Computed values

crystal, symmetry, case, functional, remark, result, experiment
PuZnGa, Imma, -, hybrid DFT (HSE06), doubtful: it includes the strain energy of another functional's geometry, energy of mixing from PuZn2 and PuGa2 in the Fd-3m structure -108.7 meV/atom, -
Sr2CN2F2, #164, "O-on-F substitution, site fraction 1/8", DFT (PBEsol), -, net spin moment of the cell 1 μB; largest spin moment on one atom 0.241 μB, -
GaAl2P3, #6, "Si-on-P substitution (site 4 of 6), site fraction 1/12", r²SCAN+D3(BJ), -, substitution energy 2.34 eV, -
ZrGa2Al, #119, -, hybrid DFT (HSE06), doubtful: it includes the strain energy of another functional's geometry, energy of formation -0.56 eV/atom, -
UNi2P2, #139, "neutral vacancy on the Ni sublattice, supercell of 25 atoms", DFT-LDA, -, density of states within about 0.4 eV of the Fermi level 1.412 states/eV per atom; spin polarisation near the Fermi level 35.95 %; net spin moment of the cell 6.497 μB; largest spin moment on one atom 1.370 μB, -
MgAs2O6, #162, "(11-20) slab, 4.8 Å thick", DFT (PBEsol), -, electron affinity 5.74 eV, -
Ti2VC, #194, "neutral vanadium antisite on the Ti site, 32-atom cell, chemical potentials of the pure elements", hybrid DFT (HSE06), doubtful: it includes the strain energy of another functional's geometry, defect formation energy -0.36 eV, -
potassium hexafluoroosmate(V), #148, "(11-20) slab, 7.5 Å thick", hybrid DFT (HSE06), -, largest spin moment on one atom 1.485 μB, -
alpha-quartz germanium oxide, #152, "Li-on-Ge substitution, site fraction 1/9", DFT (r2SCAN), -, substitution energy 6.77 eV, -
HfNi6Sb, #123, "neutral vacancy on the Sb sublattice, 32-atom cell, chemical potentials of the pure elements", PET-OMat-S (machine-learned potential), -, defect formation energy 2.31 eV, -
Cd2SeTe, Pmn21, -, DFT (PBEsol), -, energy of formation -0.46 eV/atom, -
BaCu2P2, I4/mmm, "(100) surface, 7.9 Å film", hybrid DFT (HSE06), doubtful, density of states within about 0.2 eV of the Fermi level 0.355 states/eV per atom, -
Y5PtSe4, #139, "(100) slab, 8.0 Å thick", DFT (PBEsol), -, surface energy 1.12 J/m2, -
K2BF6, #8, "(010) slab, 7.8 Å thick", DFT (r2SCAN), -, mean distance to the nearest neighbour 1.796 Å; distance between the film's outermost nuclei 7.896 Å; shortest distance between two atoms 1.376 Å, -
MoVS4, #8, "free-standing 2D crystal, 1-layer slab", DFT-LDA, -, density of states within about 0.2 eV of the Fermi level 0.539 states/eV per atom, -
Ta2NbW4, #8, "neutral vacancy on the W sublattice (site 3 of 4), 28-atom cell, chemical potentials of the pure elements", PET-OMAD-S (machine-learned potential), -, defect formation energy 3.89 eV, -
CdAl2S3Se, P1, "neutral S-on-Se antisite, 35-atom cell", hybrid DFT (HSE06), -, theoretical widest gap near the Fermi level 3.595 eV; theoretical gap between filled and empty levels 3.595 eV, -
Zr3AlC2 MAX phase, -, "Mn-on-Zr substitution (6-fold site), site fraction 1/18", HISS, -, density of states within about 0.4 eV of the Fermi level 0.213 states/eV per atom, -
Mn3PtS8, #166, -, r²SCAN+rVV10, -, volume 19.0 Å³/atom, -
SrCuSi3, #107, "neutral vacancy on the Sr sublattice, supercell of 25 atoms", DFT (r2SCAN), -, mean outward shift of the defect site's first shell of neighbours -0.040 Å; largest shift of a host atom 0.092 Å, -
TaAu2Cu, P4mm, "(110) surface, 4.1 Å film", DFT (PBEsol), -, density of states within about 0.2 eV of the Fermi level 0.809 states/eV per atom, -
ZnAl3, #12, "(010) slab, 8.4 Å thick", DFT (PBEsol), -, surface energy 1.06 J/m2, -
rubidium hexafluorobismuthate, #148, -, DFT (r2SCAN), -, volume 16.7 Å³/atom, volume = 16.93 Å³/atom (diffraction)
Ra2Sn, #225, "(111) slab, 9.8 Å thick", hybrid DFT (HSE06), -, theoretical band gap 0.24 eV, -
SnF3, #225, -, DFT (PBEsol), -, mean electron mass 0.47 m_e, -
AgSn2TeSe3, #166, "neutral Sn antisite on the Se site, supercell of 28 atoms", DFT-LDA, -, density of states within about 0.4 eV of the Fermi level 0.345 states/eV per atom, -
ZrTi2Ni9, R-3m, "(0001) surface, 12.5 Å film", DFT (r2SCAN), -, surface energy 2.48 J/m2, -
Sr2LaNbN4, #31, "neutral vacancy on the N sublattice (site 1 of 3), 32-atom cell, chemical potentials of the pure elements", PET-OMat-S (machine-learned potential), -, defect formation energy 3.15 eV, -
Hf3Ru2Ni, #123, -, optB86b-vdW, doubtful: it includes the strain energy of another functional's geometry, energy of formation -0.65 eV/atom, -
MgScSe2, P-3m1, "neutral Se interstitial, 36-atom cell, from the pure elements", OFR2, doubtful: it includes the strain energy of another functional's geometry, defect formation energy 0.90 eV, -
Mo8Cr, #139, "(110) slab, 13.1 Å thick", SevenNet-l3i5 (machine-learned potential), -, surface energy 2.82 J/m2, -
Mg6PtAg2, #164, "(10-10) slab, 12.2 Å thick", MS-PBEl, doubtful, density of states within about 0.2 eV of the Fermi level 0.307 states/eV per atom, -